{"formula": "Sc₃In₃SnSe₈", "sg": "#166", "case": "at 2 GPa", "xc": "PET-MAD-S 1.6 (machine-learned potential)", "average volume per atom [Å³/atom]": 26}
{"formula": "Cd₂CuC₁₀N₄O₈H₁₄Cl₄", "sg": "#2", "xc": "BEEF-vdW", "average volume per atom [Å³/atom]": 13, "measured": "volume = 12.39 Å³/atom (190 K, diffraction)"}
{"formula": "IrIn₆O₁₂", "sg": "#148", "xc": "r2SCAN meta-GGA", "formation energy from the elements [eV per atom]": -1.6}
{"formula": "B2 TiRu", "case": "+1.5% uniaxial strain along [111]", "xc": "SCAN", "density of states within about 0.2 eV of the Fermi energy [states/eV per atom]": 0.210, "average band velocity magnitude at EF [10⁵ m/s]": 7.603, "elastic strain energy [meV atom⁻¹]": 2.746, "applied uniaxial stress (σ > 0 for tension) [GPa]": 3.761}
{"formula": "Cr₂Fe", "sg": "#164", "xc": "MVS", "total magnetic moment per atom [μB/atom]": 0.9}
{"formula": "As2S2Se", "sg": "R-3m", "case": "-0.75% biaxial strain in the (0001) plane", "xc": "r2SCAN+D3(BJ)", "average volume per atom [Å³/atom]": 21}
{"formula": "SrPd₂AsP₃", "sg": "#44", "case": "+1.6% biaxial strain in the (010) plane", "xc": "DFT-LDA", "density of states within about 0.2 eV of the Fermi energy [states/eV per atom]": 0.232, "elastic strain energy [meV atom⁻¹]": 5.385, "mean in-plane stress σ∥ (positive = tensile) [GPa]": 2.563}
{"formula": "C₁₅H₂₆O₃S", "sg": "#1", "case": "at 1.5 GPa", "xc": "HSE06+D3(BJ)", "calculated band gap Eg [eV]": 5.9}
{"formula": "Rb2UO4", "sg": "Cmmm", "xc": "MS-PBEl", "calculated band gap Eg [eV]": 2.2}
{"formula": "TeAsBr", "sg": "#12", "xc": "vdW-DF-cx", "average volume per atom [Å³/atom]": 28}
{"formula": "ZrMoSi₂C₄", "sg": "#156", "case": "P3m1 order with 20% unlike pairs", "xc": "HSE06 hybrid DFT", "remark": "doubtful: it includes the strain energy of another functional's geometry", "total energy with respect to the P3m1 configuration with 40% unlike-atom pairs [meV atom⁻¹]": -96.83}
{"formula": "BaRu₃Ni₂", "sg": "#191", "xc": "DFT (PBEsol)", "theoretical density [g cm⁻³]": 9.516, "mean nearest-neighbour (NN) spacing [Å]": 2.637, "a [Å]": 5.199, "length of lattice vector c [Å]": 4.159, "average Ru-site bond length (8 nearest neighbors) [Å]": 2.582}
{"formula": "wurtzite ZnTe", "sg": "P63mc", "xc": "GW (G0W0 from PBE)", "calculated band gap Eg [eV]": 2.3, "measured": "ZnTe (P63mc): band gap = 2.3 eV (nanostructure, micro-photoluminescence of single nanowires at room temperature)"}
{"formula": "Cd₃Zn₂STe₄", "sg": "#8", "case": "at 3 GPa", "xc": "Stillinger-Weber (force field)", "average volume per atom [Å³/atom]": 28}
{"formula": "MgMnRu₂", "sg": "#166", "xc": "HSEsol", "density of states within about 0.4 eV of the Fermi energy [states/eV per atom]": 0.622, "electron spin polarization in an energy window around EF [%]": -21.87, "largest atomic spin magnetic moment [Bohr magnetons]": 3.935}
{"formula": "Sn₂MnSe₃S₃", "sg": "#8", "case": "+1% biaxial strain in the (001) plane", "xc": "HISS", "total magnetic moment per atom [μB/atom]": 0.3}
{"formula": "CoSn", "sg": "#221", "case": "on the lattice of CoAl", "xc": "r2SCAN-L", "calculated band gap Eg [eV]": 0.0, "measured": "unstrained CoSn (P6/mmm): band gap = 0 eV (metallic, no gap)"}
{"formula": "beta-Cr₂N", "case": "at 16 GPa", "xc": "r2SCAN meta-GGA", "volumetric strain [%]": -4.474}
{"formula": "CaPS3", "sg": "R-3", "case": "+4.5% uniaxial strain along [1-100], other dimensions held", "xc": "rev-vdW-DF2", "elastic strain energy [meV atom⁻¹]": 9.746, "applied uniaxial stress (σ > 0 for tension) [GPa]": 2.855}
{"formula": "TiTaMo₄", "sg": "#65", "xc": "r2SCAN meta-GGA", "average volume per atom [Å³/atom]": 16}
{"formula": "Hf₂AlN", "sg": "#166", "xc": "r2SCAN meta-GGA", "formation energy from the elements [eV per atom]": -1.2}
{"formula": "RuCuC5N6O", "sg": "I4mm", "xc": "HSE06 hybrid DFT", "largest atomic spin magnetic moment [Bohr magnetons]": 0.771, "median energy of optical transitions [eV]": 9.316}
{"formula": "ScSn₂TaO₆", "sg": "#225", "xc": "SCAN+rVV10", "calculated band gap Eg [eV]": 2.2}
{"formula": "PdSnS₂Te", "sg": "#12", "xc": "r2SCAN+rVV10", "formation energy from the elements [eV per atom]": -0.4}
{"formula": "HfZr₃S₆Se₂", "sg": "#156", "xc": "r2SCAN meta-GGA", "effective mass of electrons [m0]": 0.75}
{"formula": "C₇H₃F₂N", "sg": "#11", "case": "at 6 GPa", "xc": "DFT-LDA", "calculated band gap Eg [eV]": 2.9}
{"formula": "Ta₂PdSb₃", "sg": "#115", "xc": "HSE06 hybrid DFT", "density of states within about 0.2 eV of the Fermi energy [states/eV per atom]": 0.431}
{"formula": "HfFe₂Al", "sg": "#221", "xc": "PET-OMat-S (machine-learned potential)", "Hill-averaged shear modulus GH [GPa]": 82.47, "Young's modulus (Voigt–Reuss–Hill average) [GPa]": 209.8, "highest phonon frequency at q = 0 for the cell used in the calculation [1/cm]": 324.1, "configurational energy (Fm-3m ordering taken as zero) [meV atom⁻¹]": 40.80, "ν_VRH": 0.272, "vL (polycrystal) [km/s]": 5.230}
{"formula": "Cu3TeSe3Br", "sg": "R3m", "xc": "DFT (PBEsol)", "formation energy from the elements [eV per atom]": -0.2}
{"formula": "Y₃Sc₃Ga₂N₈", "sg": "#160", "xc": "DFT (PBEsol)", "lowest Γ-point phonon frequency excluding acoustic modes (imaginary reported as negative) [1/cm]": 53.87}
{"formula": "Sc₄BSb₂", "sg": "#139", "xc": "r2SCAN meta-GGA", "density of states within about 0.2 eV of the Fermi energy [states/eV per atom]": 0.664}
{"formula": "CoAu₃", "sg": "#139", "xc": "r2SCAN meta-GGA", "remark": "not the ground state", "lowest Γ-point phonon frequency excluding acoustic modes (imaginary reported as negative) [1/cm]": 77.30}